Calculated properties

compound  symmetry  system  method  result  measured
Al6CuRu2  C2/c  -  r2SCAN  electronic DOS in a window of about ±0.4 eV centered on the Fermi energy 0.449 states/eV per atom  -
C4F12O5Sb2  C2/c  at 1 GPa  r2SCAN+D4  mean atomic volume 12.9 Å^3/atom  C4F12O5Sb2 (C2/c) at ambient pressure: volume 14.76 Å³/atom (diffraction)
Co2PuSi2  Fmmm  +2.25% [100] uniaxial strain  r2SCAN  electronic DOS in a window of about ±0.4 eV centered on the Fermi energy 0.759 states/eV per atom; spin polarisation near the Fermi level -3.68 %; largest local magnetic moment (spin contribution) 4.971 μ_B  -
BiSb3P4Se4  P1  using the BiSb3P4S4 cell parameters  MACE-MPA-0+D3(BJ) (machine-learned potential)  bulk elastic modulus 30 GPa  -
MnZrGe  P-62m  -  PET-OMat-S (machine-learned potential)  elastic stiffness constant C44 100.9 GPa; Voigt-Reuss-Hill Poisson ratio ν_VRH 0.229; v_L (polycrystal) 5.121 km s⁻¹; transverse wave speed c_T in a polycrystalline solid 3.038 km s⁻¹; elastic Debye temperature θ_D 393.9 K  -
Mg2Ca3Ge4  C2/m  -  PBEsol  ΔE_f -0.53 eV per atom  -
Ga5CoU  P4/mmm  +3% [001] uniaxial strain  HSE06  lowest optical phonon frequency at Γ (imaginary shown as negative) 108.4 1/cm  -
Lu2SSe2  Immm  -1% [001] uniaxial strain  r2SCAN  direction-averaged hole mass m_h (harmonic mean) 0.381 m_e; E_strained − E_unstrained 0.700 meV atom⁻¹; uniaxial tensile stress (negative in compression) -0.705 GPa  -